compound; space group; case; lab value; functional; remark; result
lead tin oxide (PbSn3O4); -; 2D sheet; -; HSE06@PBE; doubtful; E_vac − E_CBM 1.75 eV
barium niobium oxide (BaNbO3); P6_3/mmc; at the lattice parameters of BaRuO3; -; PBEsol; -; "⟨d_NN⟩ 2.181 angstrom; avg. NN distance at the Nb site (6 neighbors) 2.021 angstrom"
ordered WS1.25Se0.75; P3m1; -2% equibiaxial strain in (0001); -; GFN1-xTB (tight binding); -; "harmonic average of the effective mass of holes over crystal directions 0.846 m_e; strain energy per atom 10.35 meV atom⁻¹; mean in-plane stress σ_∥ (positive = tensile) -4.859 GPa"
sodium lithium fluoride (NaLi2F3); I4/mmm; -; -; rSCAN; -; CBM effective mass 0.72 m_e
Li2NbBiO6; R3; -; -; GW (G0W0 from PBE); -; calculated lowest direct bandgap 2.810 eV
NbTi2W3N6; P3m1; -; -; PET-OMAD-S (machine-learned potential); -; bulk modulus B 326 GPa
ordered W0.5Mo0.5Se2; P-6m2; +3.6% shear, axes [1-100] and [11-20]; W0.5Mo0.5Se2 (monolayer, P63/mmc): optical gap 1.65 eV (monolayer, 12 K, photoluminescence); PBE; -; calculated energy band gap 0.78 eV
In2GeHfO7; Cm; -3% biaxial strain in the (001) plane; -; PBEsol; -; cell volume per atom 13.6 Å³ per atom
24R-SiC; R3m; +1.2% biaxial strain in the (0001) plane; "unstrained SiC (21R, R3m): a = 3.079, c = 52.89 Å; unstrained SiC (phase not stated): density 3.217 g/cm³ (298 K)"; LDA; -; "unit-cell parameter a 3.104 angstrom; c-axis length 60.03 angstrom; calculated density 3.190 g/cm^3; ⟨d_NN⟩ 1.884 angstrom; shortest bond length from C to its first coordination sphere 1.883 angstrom; maximum first-shell bond length around carbon 1.897 angstrom"
HgSn2SeTe2; P-3m1; -1% equibiaxial strain in (0001); -; PBE; -; "DOS near E_F (about ±0.2 eV) 0.414 states/eV per atom; mean in-plane stress σ_∥ (positive = tensile) -0.494 GPa"
In3B3P5As; P3m1; +2% [0001] uniaxial strain; -; PBE; -; calculated energy band gap 0.00 eV
barium palladium phosphide (BaPd2P2); P4/mmm; at the lattice parameters of BaPd2As2; -; PBEsol; -; "direction-averaged Drude plasma frequency 4.394 eV; ω_p (basal plane) 4.800 eV; bare c-axis plasma frequency ω_p,c 3.440 eV; orientationally averaged ρλ figure of merit 21.62 10⁻¹⁶ Ω m²; basal-plane resistivity scaling figure of merit (ρ_0λ) 17.99 10⁻¹⁶ Ω m²; ρλ figure of merit for c-axis transport 36.20 10⁻¹⁶ Ω m²"
strontium titanium oxide (SrTiO3); Amm2; +2% equibiaxial strain in (010); -; r²SCAN; -; "strain energy per atom 10.15 meV atom⁻¹; mean in-plane stress σ_∥ (positive = tensile) 6.777 GPa"
Ag-In-Cu-Sn compound AgInCuSn; Pm; -; -; PET-MAD-S 1.6 (machine-learned potential); -; lowest zone-center optical phonon frequency (negative if imaginary) 44.88 cm⁻¹
Ni-Cu compound NiCu; Cmmm; -; -; MACE-MPA-0 (machine-learned potential); -; E_f 0.07 eV atom⁻¹
ordered Li0.5K0.5TaO3; R3; -; -; HSE03; -; calculated lowest direct bandgap 3.810 eV
Pt; Fm-3m; -; volume 15.09 Å³/atom (diffraction); SevenNet-l3i5 (machine-learned potential); -; cell volume per atom 15.7 Å³ per atom
Ru2Ni2CuAl5; P2/m; -; -; PBEsol; -; DOS near E_F (about ±0.2 eV) 0.352 states/eV per atom
HfMoSi; Pnma; -; -; PBEsol; -; cell volume per atom 16.2 Å³ per atom
manganese bromide (MnBr2); -; 2D sheet, biaxial strain ε_∥ = +1%; -; PBEsol; -; E_vac − E_CBM 4.45 eV
ordered In0.25Ga0.75Se0.625S0.375; P3m1; -0.8% [11-20] uniaxial strain; -; PBE+D3(BJ); -; "unit-cell parameter a 3.765 angstrom; c-axis length 31.93 angstrom; calculated density 4.849 g/cm^3; ⟨d_NN⟩ 2.467 angstrom; shortest bond length from S to its first coordination sphere 2.391 angstrom; maximum first-shell bond length around sulfur 2.508 angstrom"
Cr2PAs; P-6m2; -; -; PBE; -; "DOS near E_F (about ±0.2 eV) 0.646 states/eV per atom; average Fermi velocity 3.307 10⁵ m/s; spin polarization near E_F 25.20 %; maximum local spin moment 2.262 μB"
calcium lead hafnium oxide (CaPbHf2O6); P4/mmm; -; -; r²SCAN; -; "C33 361.7 GPa; C44 64.77 GPa; isotropic Poisson ratio (VRH) 0.280; longitudinal sound velocity v_l (polycrystalline) 5.962 km/s; transverse acoustic velocity v_T in polycrystalline form 3.295 km/s; Debye temperature derived from elastic moduli 455.3 K"
CoPt2Cu; I-4m2; -; -; SevenNet-l3i5 (machine-learned potential); -; E_f -0.08 eV atom⁻¹